- Cd4BeS5 (I-4, no. 82), at 2 gigapascals: r2SCAN meta-GGA calculated band-gap energy 2.12 eV
- Ge3S4Se2 (P3m1, no. 156): r²SCAN+D3(BJ) ΔEf -0.28 eV/atom
- ScTa5 (P-62m): LAK ΔEf 0.26 eV/atom
- Pb3SnS4 (R-3m), at 6 GPa: r2SCAN meta-GGA lattice parameter a 4.075 Å, c lattice constant 39.96 Å, ρ 7.528 g/cm^3, average nearest-neighbor distance 2.872 Å, d_min(Pb–first shell) 2.897 Å, maximum first-shell bond length around lead 2.905 Å
- ordered Rb0.5Na0.5LiS (P4mm, no. 99): DFT-LDA conduction-band effective mass 0.33 m0
- TaZr2C2 (C2/c, no. 15): r2SCAN meta-GGA density of electronic states g(E) within roughly 0.2 eV on either side of the Fermi level 0.351 states/eV per atom
- BiBaLi (P6_3/mmc, no. 194): r2SCAN meta-GGA hole effective mass mh* harmonically averaged over directions 0.204 m0
- In2ZnSiTe4 (I-42m): SevenNet-0 (machine-learned potential) ΔEf -0.25 eV/atom
- In3NiSr (Fmm2, no. 42): DFT (PBEsol) (remark: doubtful) density of electronic states g(E) within roughly 0.4 eV on either side of the Fermi level 0.534 states/eV per atom
- LaPtGe3 (I4mm): r2SCAN meta-GGA lattice parameter a 4.533 Å, c lattice constant 9.883 Å, ρ 9.025 g/cm^3, average nearest-neighbor distance 2.639 Å
- BiSbSTeSe (Cm, no. 8): r²SCAN+D3(BJ) average bond length from Te to its 3 closest atoms 2.999 Å, average bond length from Se to its 3 closest atoms 2.909 Å
- Cd3Ca2Se4Te (Cm, no. 8): r2SCAN meta-GGA (remark: doubtful: the cell and its end members may not have kept one structure) mixing energy relative to Ca5Se4Te and Cd5Se4Te in the I4/m structure 11.24 meV per atom
- K3MgCuBiO6 (C2): HSE06 hybrid DFT atomic volume 13.6 Å³ per atom
- MgSc2Se4 spinel: DFT (PBEsol) (remark: without LO-TO splitting) maximum zone-center phonon frequency (no LO-TO splitting) 296 cm⁻¹
- YInO3 (Pna21), on the lattice of BiInO3: HSE06 hybrid DFT calculated band-gap energy 3.61 eV; vs lab value: unstrained YInO3 (P63cm): band gap = 3.8 eV (powder, diffuse reflectance edge)
- PbHfSr4O8 (P2/m, no. 10), sheared by +6.75% between the [001] and [010] axes: HSE06 hybrid DFT calculated minimum vertical band gap 3.444 eV, strain energy Es 14.16 meV per atom, shear stress 4.421 GPa
- AuAg2MnS4 (I-42m, no. 121): HSE06 hybrid DFT net spin moment 0.25 Bohr magnetons per atom
- ordered In0.5Ga0.5S0.75Te0.25 (Cm, no. 8): rVV10 bulk modulus 30 GPa
- ordered BeZnTe0.5Se1.5 (Pm, no. 6), (100) biaxial strain, ε = -2%: HSE06 hybrid DFT calculated minimum vertical band gap 2.305 eV, strain energy Es 8.143 meV per atom, direction-averaged in-plane stress σip (positive for tension) -3.089 GPa
- RbKCaH4 (I4mm): HSE06 hybrid DFT calculated minimum vertical band gap 4.523 eV, G_VRH 13.81 GPa, VRH-averaged elastic modulus E 33.43 GPa, single-crystal elastic constant C11 42.38 GPa, single-crystal elastic constant C12 7.12 GPa, single-crystal elastic constant C13 9.32 GPa
- SnPdSb2 (Cmmm, no. 65): PET-MAD-S 1.6 (machine-learned potential) ΔEf -0.11 eV/atom
- ordered Hf0.5Zr0.5SeTe (Pm, no. 6): rVV10 lowest ω_opt(Γ) (< 0 if imaginary) 54.28 cm⁻¹
- ordered PbGe0.5Sn0.5 (Pmm2, no. 25), at 1.5 gigapascals: r2SCAN meta-GGA lattice parameter a 4.522 Å, b-axis length 4.557 Å, c lattice constant 13.20 Å, ρ 7.395 g/cm^3, average nearest-neighbor distance 2.753 Å, d_min(Sn–first shell) 2.691 Å
- TaPt (Cmcm), +3% biaxial strain in the (010) plane, other dimensions held: r2SCAN meta-GGA average nearest-neighbor distance 2.718 Å, d_min(Ta–first shell) 2.718 Å, maximum first-shell bond length around tantalum 2.886 Å